B6NP5 (Pmm2), -1.5% (001) biaxial strain
functional: r2SCAN
hole mass (harmonic mean over directions): 0.276 m_e
median energy of the optical transitions: 6.751 eV
energy relative to the unstrained cell: 6.885 meV/atom
mean in-plane stress, positive in tension: -6.846 GPa

3R-molybdenum(IV) sulfide (R3m), applied [11-20]–[0001] shear of +6.75%
functional: r2SCAN+D3(BJ)
hole mass (harmonic mean over directions): 0.703 m_e
energy relative to the unstrained cell: 4.413 meV/atom
shear stress: 1.134 GPa
observed: unstrained MoS2 (2H, P63/mmc): hole mass 0.8 m_e (in the basal plane, 20 K, ARPES)